Formula	Symmetry	System	Method	Remark	Result	lab value
orthorhombic tridymite (SiO2)	C2221, #20	at 3 GPa	r²SCAN	without LO-TO splitting	top optical phonon 1272 cm⁻¹	SiO2 (P42/mnm) at ambient pressure: highest zone-centre phonon = 966.2 cm⁻¹ (Raman)
Ti3C2N	P-3m1, #164	-	r²SCAN	-	density 5.072 g/cm³; mean distance to the nearest neighbour 2.133 Å; lattice constant a 3.036 Å; lattice constant c 7.450 Å; mean distance from the Ti site to its 6 nearest neighbours 2.148 Å	-
Na6OPo2	P-3m1, #164	-	PET-MAD-S 1.6 (machine-learned potential)	-	lowest optical phonon at the zone centre (negative if imaginary) 51.05 cm⁻¹	-
Pt3SSe2Te3	P3m1, #156	-	rVV10	without LO-TO splitting	top optical phonon 255 cm⁻¹	-
MgCd2Zn2S5	Imm2, #44	+0.5% biaxial strain in the (001) plane	HSEsol	-	computed band gap 2.72 eV	-
Ge2PN3	P21, #4	-	optB88-vdW	doubtful: it relaxed to a cell whose proportions differ from the given one's by over 8%	energy of mixing from GeN2 and GeP2 in the Pa-3 structure 168.6 meV/atom	-
NbNi3	Pm-3n, #223	-	HISS	-	density of states within about 0.2 eV of the Fermi level 0.441 states/eV per atom	-
Sn2Pb2S3Se	Cm, #8	-	HLE17	doubtful	mean electron mass 0.19 electron masses	-
Sr2PdO4	Cmmm	-	r2SCAN+D3(BJ)	doubtful	mean electronic relative permittivity 4.559; long-wavelength refractive index (mean over directions) 2.135	-
MgPtPdGe	Pmmm	-	GGA-PBEsol	without LO-TO splitting	top optical phonon 287 cm⁻¹	-
AlIn3N2PAs	P1	-	r2SCANh	-	computed band gap 1.03 eV	-
ordered ZnS0.8Te0.2	R3m, #160	at 4.5 GPa	SevenNet-0+D3(BJ) (machine-learned potential)	without LO-TO splitting	top optical phonon 323 cm⁻¹	-
Ca2V2O7	P-1	+2% biaxial strain in the (001) plane	HSE	-	computed band gap 4.46 eV	unstrained Ca2V2O7 (P-1): band gap = 2.67 eV (powder, UV-visible absorption edge)
BeCd2ZnS4	R3m	-1.2% uniaxial strain along [11-20]	PET-OMAD-S+D3(BJ) (machine-learned potential)	-	energy relative to the unstrained cell 0.599 meV/atom; uniaxial stress, positive in tension -0.795 GPa	-
BaSnF6	Fm-3m, #225	-0.8% biaxial strain in the (001) plane	HSE	-	volume 23.4 Å³ per atom	-
W3MoGeSi7	P4mm, #99	-	PET-MAD-S 1.6 (machine-learned potential)	-	shear modulus (Hill average) 169.8 GPa; Young's modulus (Hill average) 395.0 GPa; elastic constant C11 357.4 GPa; elastic constant C12 112.7 GPa; elastic constant C13 90.22 GPa; elastic constant C33 462.9 GPa	-
NaLa2RuO6	C2/m, #12	-	HSE	not the ground state	lowest optical phonon at the zone centre (negative if imaginary) 81.67 cm⁻¹	-
Ca3GaO	Pm-3m, #221	-1.6% biaxial strain in the (001) plane	LDA	doubtful: the k-mesh, or the interpolation on it, may be too coarse	energy relative to the unstrained cell 3.925 meV/atom; mean in-plane stress, positive in tension -1.653 GPa	-
Hf4MoPd	P4/mmm, #123	-	HSE	-	computed band gap 0.00 eV	-
hexagonal FeGe	P6/mmm	-	HISS	-	density of states within about 0.2 eV of the Fermi level 0.256 states/eV per atom; spin polarisation near the Fermi level 11.36 %; largest spin moment on one atom 2.995 μB	ordered moment = 1.7 μB (hexagonal, for Fe, neutron diffraction)
Cr2MoVN4	P3m1	+2.4% biaxial strain in the (0001) plane	HSE	-	volume 8.8 Å³ per atom	-
Mo	Im-3m, #229	-1% uniaxial strain along [110]	HLE17	-	computed band gap 0.00 eV	unstrained Mo (Im-3m): band gap = 0 eV (a metal, no gap)
CaPtIn2	Cmcm, #63	-	r²SCAN	-	density of states within about 0.4 eV of the Fermi level 0.380 states/eV per atom	-
LaBiO2Te	I4mm, #107	-	MACE-MPA-0+D3(BJ) (machine-learned potential)	-	elastic constant C44 17.69 GPa; Poisson's ratio (Hill average) 0.324; longitudinal speed of sound in a polycrystal 3.856 km/s; transverse speed of sound in a polycrystal 1.970 km/s; elastic Debye temperature 238.5 K	-